DFT results

formula  symmetry  case  theory  remark  result  lab value
ZrV2Al2  P4/mbm  on the lattice of ZrTi2Al2  LDA  -  calculated bandgap energy 0.00 eV  -
BaSrH<sub>3</sub>I  No. 12  -  GLLB-SC  doubtful  electron effective mass 0.48 m0  -
ScAl<sub>3</sub>B<sub>8</sub>  No. 191  -  PBEsol  -  calculated bandgap energy 0.00 eV  -
MgAgCl<sub>3</sub>  No. 148  -  PBEsol  -  cell volume per atom 21.5 Å³/atom  -
MgCuZn  No. 107  -  LDA  -  cell volume per atom 14.1 Å³/atom  -
PtCu  No. 221  -  HSE06  -  cell volume per atom 13.5 Å³/atom  -
Be<sub>2</sub>Mg<sub>2</sub>Se<sub>3</sub>S  No. 8  -  WC  doubtful: it includes the strain energy of another functional's geometry  enthalpy of formation -1.02 eV atom⁻¹  -
LaInF<sub>6</sub>  No. 225  -  HSE06  -  second-order elastic constant C<sub>44</sub> 8.95 GPa; ν (Hill average) 0.341  -
PbCdSn<sub>2</sub>Se<sub>4</sub>  No. 10  (001)-plane biaxial strain: +0.8%  PET-OMAD-S (machine-learned potential)  -  lowest ω<sub>opt</sub>(Γ) (< 0 if imaginary) 33.91 1/cm  -
HfMo<sub>2</sub>Si<sub>6</sub>  No. 21  -  vdW-DF-C09  doubtful: the average over energy may be far from the value at the Fermi level itself, and can even change the other way  mean density of states in a window of roughly ±0.2 eV centred on E<sub>F</sub> 0.284 states/eV per atom  -
W<sub>3</sub>TiSi<sub>8</sub>  No. 123  -  r2SCAN  -  enthalpy of formation -0.33 eV atom⁻¹  -
MgZn4Se3Te2  Cm  -2% biaxial strain in the (001) plane  PBEsol  -  lowest ω<sub>opt</sub>(Γ) (< 0 if imaginary) 43.73 1/cm  -
Y2ScZn3  P4/mmm  -  HSE06  -  mean density of states in a window of roughly ±0.2 eV centred on E<sub>F</sub> 0.705 states/eV per atom  -
In<sub>4</sub>Al<sub>2</sub>P<sub>3</sub>As<sub>3</sub>  No. 156  at 4 GPa  HSE06  -  calculated bandgap energy 1.69 eV  -
Na<sub>2</sub>LaTlI<sub>6</sub>  No. 146  at 1 GPa  r2SCAN  -  static relative permittivity 7.9  -
SbSeBr  No. 11  -  HSE06+D3  without LO-TO splitting  maximum zone-center phonon frequency (no LO-TO splitting) 230 1/cm  -
Hf<sub>2</sub>V<sub>3</sub>Pt  No. 166  under uniaxial strain of +0.75% in the [0001] direction  r2SCAN  -  mean density of states in a window of roughly ±0.2 eV centred on E<sub>F</sub> 0.765 states/eV per atom; E<sub>strain</sub> 0.576 meV atom⁻¹; axial stress under uniaxial loading (tensile positive) 1.748 GPa  -
In2Al3AsBi4  R3m  -  LDA  -  enthalpy of formation -0.01 eV atom⁻¹  -
MgZn7Ge4  P-43m  -  WC  -  mean density of states in a window of roughly ±0.4 eV centred on E<sub>F</sub> 0.220 states/eV per atom  -
Ge3Si2  R-3m  +4.5% biaxial strain in the (0001) plane, other dimensions held  r2SCAN  without LO-TO splitting  maximum zone-center phonon frequency (no LO-TO splitting) 423 1/cm  -
Co<sub>3</sub>RuGeSi<sub>3</sub>  No. 146  -  mBEEF  -  mean density of states in a window of roughly ±0.2 eV centred on E<sub>F</sub> 0.345 states/eV per atom; electron spin polarization in an energy window around E<sub>F</sub> -33.22 %; largest on-site spin moment 0.509 Bohr magnetons  -
Lu<sub>3</sub>CuAg<sub>2</sub>O<sub>6</sub>  No. 12  -  r²SCAN+rVV10  -  E<sub>mix</sub> (ref. LuCuO<sub>2</sub> and LuAgO<sub>2</sub>, both R-3m) 15.07 meV atom⁻¹  -
ZrPt<sub>2</sub>Zn  No. 123  -  BEEF-vdW  -  incompressibility 158 GPa  -
Cu2ScAlSe4  #121  +0.5% biaxial strain in the (001) plane  Hartree-Fock  -  cell volume per atom 26.4 Å³/atom  -
Cs<sub>3</sub>LaLu<sub>2</sub>S<sub>6</sub>  No. 8  -  GAM  doubtful: it includes the strain energy of another functional's geometry  enthalpy of formation -1.51 eV atom⁻¹  -
GaAl<sub>2</sub>BP<sub>4</sub>  No. 160  -  PET-OMat-S (machine-learned potential)  -  enthalpy of formation -0.33 eV atom⁻¹  -
Al2Cu  I41/amd  -  PET-OMAD-S (machine-learned potential)  -  relative energy E<sub>rel</sub> (reference: I4/mcm structure) 69.13 meV atom⁻¹  -
MoIrZn  No. 99  -  AM05  -  enthalpy of formation -0.20 eV atom⁻¹  -
vacancy-ordered double perovskite Cs2PtCl6  Fm-3m, cubic  at 4 GPa  HSE06@PBE  -  calculated bandgap energy 2.97 eV  Cs2PtCl6 (Fm-3m) at ambient pressure: optical gap 2.16 eV (powder)
TaTi<sub>2</sub>N<sub>3</sub>  No. 38  -  PBEsol  -  enthalpy of formation -1.47 eV atom⁻¹  -
Tl<sub>3</sub>TeI  No. 12  -  rVV10  -  enthalpy of formation -0.48 eV atom⁻¹  -
Mg<sub>4</sub>BeSe<sub>2</sub>Te<sub>3</sub>  No. 44  -  r2SCAN  -  lowest ω<sub>opt</sub>(Γ) (< 0 if imaginary) 39.65 1/cm  -